DFT results

Q: What does DFT-r2SCAN give for NaY(PO$_{4}$)F (C2/m)?
A: The electron effective mass is 0.53 electron masses.

Task: estimate the DFT-r2SCAN result for Hf6CoZn2 (P-62m).
Answer: field gradient Vzz (Co) 10.1 ×10²¹ V/m², field gradient's asymmetry (Co) 0.00, quadrupole coupling size (Co) 102 MHz, highest NQR line (Co) 21.9 MHz, field gradient Vzz (Zn) 7.00 ×10²¹ V/m² and field gradient's asymmetry (Zn) 0.00

Q: What does r2SCAN+rVV10 give for Rh(SH)S (R3m)?
A: The electron mass (in the ab plane) is 0.52 m_e and the electron mass (along c) is 0.51 m_e.

Q: What does r2SCAN+rVV10 give for KCeUS4 (Imma)?
A: The site moments (U) is 1.94 μB.

Task: estimate the DFT-r2SCAN result for PdAuSb (I4mm).
Answer: absorption of a small sphere in water (400 to 700 nm) 15 μm²/μm³ and absorption of a small sphere in water (700 to 1350 nm) 5.0 μm²/μm³

Task: estimate the DFT-r2SCAN result for CaEu$_{2}$ReO$_{6}$ (P2$_{1}$/c).
Answer: quadrupole coupling size (Re) 390 MHz and highest NQR line (Re) 105 MHz

Q: What does r2SCAN+rVV10 give for Tl2PtI5 (Fmmm)?
A: The permittivity at 633 nm (ε1) is 7.1 and the permittivity at 633 nm (ε2) is 3.0.

Task: estimate the r2SCAN+rVV10 result for Bi$_{2}$Te (P$\bar{3}$m1).
Answer: plasma frequency 0.96 eV, rms Fermi velocity 5.61 ×10⁵ m/s, resistivity times mean free path 321 ×10⁻¹⁶ Ω m², lowest plasma frequency 0.53 eV, highest plasma frequency 1.11 eV and resistivity times mean free path along best axis 241 ×10⁻¹⁶ Ω m²

Q: What does DFT-r2SCAN give for Li$_{2}$BaSi (Pmmn)?
A: The states at the Fermi level is 0.079 per eV per atom.

Task: estimate the DFT-r2SCAN result for Pa2O4F (R-3m).
Answer: interband ε2 (0.5 eV) 7.0, interband ε2 (0.75 eV) 4.3, interband ε2 (1 eV) 3.3, interband ε2 (1.25 eV) 1.3, interband ε2 (1.5 eV) 0.56 and interband ε2 (2 eV) 0.24

Task: estimate the DFT-HSE06 result for UK2RbBr6 (R3).
Answer: sizes of the largest moments within atomic spheres (U) 2.79 μB

Task: estimate the DFT-r2SCAN result for Ta$_{2}$NiRh (P4mm).
Answer: states at the Fermi level 0.47 per eV per atom

Task: estimate the r2SCAN shifted to the HSE06 gap result for Mg2TaN3 (C2/m).
Answer: refractive index at 589 nm (nearly perpendicular to the ab plane) 2.69, refractive index at 589 nm (along b) 2.88 and refractive index at 589 nm (at 4° from a) 2.90

Task: estimate the DFT-r2SCAN result for Sr3Cu2Zn2As4 (P-3m1).
Answer: shear modulus 42.1 GPa, Young's modulus 103 GPa, Poisson ratio 0.23, density 5.54 g/cm³, hydrostatic bulk modulus 62.2 GPa and universal anisotropy index 0.27

Q: What does DFT-r2SCAN give for Ba2Ni2Sb2N (C2/m)?
A: The nearest neighbours (Ni–N) is 1.76 Å, the nearest neighbours (Ni–Sb) is 2.56 Å and the nearest neighbours (Ba–N) is 2.88 Å.

Q: What does DFT-HSE06 give for NaLuO2 (R-3m)?
A: The computed band gap is 5.59 eV.

Q: What does DFT-r2SCAN give for Ni$_{14}$GaSi (P4/mmm)?
A: The mean Bader basin volume (Ni) is 10.6 Å³, the mean Bader basin volume (Ga) is 10.7 Å³ and the mean Bader basin volume (Si) is 11.1 Å³.

Q: What does r2SCAN+rVV10 give for C$_{20}$H$_{24}$CdCl$_{2}$N$_{8}$ (P$\bar{1}$)?
A: The electrons per atom (filled shells, Cd 4d) is 10, the band centre from the valence band top (filled shells, Cd 4d) is -7.00 eV, the electrons per atom (filled shells, C 2p) is 2.8, the band centre from the valence band top (filled shells, C 2p) is -5.49 eV, the electrons per atom (filled shells, N 2p) is 3.9 and the band centre from the valence band top (filled shells, N 2p) is -5.10 eV.

Task: estimate the DFT-r2SCAN result for Hf3Co2Cu (Cmmm).
Answer: site moments (Co) 1.46 μB and site moments (Cu) -0.09 μB

Q: What does DFT-r2SCAN give for FeCo$_{2}$ (P$\bar{3}$m1)?
A: The log moment slope with log volume is 0.39 and the hydrostatic bulk modulus is 202 GPa.

Q: What does DFT-r2SCAN give for YSc$_{2}$Ir$_{9}$ (R$\bar{3}$m)?
A: The interband ε2 (0.5 eV) is 112, the interband ε2 (0.75 eV) is 71, the interband ε2 (1 eV) is 62, the interband ε2 (1.25 eV) is 59, the interband ε2 (1.5 eV) is 47 and the interband ε2 (2 eV) is 31.

Q: What does r2SCAN shifted to the HSE06 gap give for PbSnWO$_{6}$ (P$\bar{3}$1c)?
A: The refractive index at long wavelengths is 2.22, the electronic permittivity is 4.91, the refractive index at 589 nm is 2.32, the birefringence at long wavelengths is 0.031, the birefringence at 589 nm is 0.017 and the onset of direct absorption at 1 per μm is 3.59 eV.

Task: estimate the r2SCAN+rVV10 result for Ca$_{2}$Bi (P4/nmm).
Answer: volume 32.3 Å³ per atom
In experiments on Ca2Bi (I4/mmm), the volume is 30.71 Å³/atom (diffraction).

Q: What does r2SCAN+rVV10 give for C$_{4}$H$_{4}$F$_{3}$LiO$_{6}$S (P2$_{1}$/c)?
A: The bulk over shear modulus is 2.18, the longitudinal sound speed is 3.35 km/s, the transverse sound speed is 1.79 km/s, the mean sound speed is 2.00 km/s, the Debye temperature is 269 K and the minimum lattice thermal conductivity is 0.79 W/(m K).